Experiment gives unstrained SrCuSb (P63/mmc) a = 4.52, c = 8.81 Å (single crystal, single-crystal X-ray photographs). r2SCAN gives SrCuSb in P63/mmc ((0001) biaxial strain, ε = +2%) a lattice constant a of 4.604 Å, a lattice constant c of 8.776 Å, a density of 5.626 g/cm³, a mean distance to the nearest neighbour of 2.921 Å, a shortest distance from Sb to its first shell of neighbours of 2.658 Å and a longest distance from Sb to its first shell of neighbours of 2.658 Å.

Experiment gives Tl3AsSe3 (R3m) a volume of 28.50 Å³/atom (diffraction). PBEsol gives Tl3AsSe3 in R3m a volume of 27.8 Å³ per atom.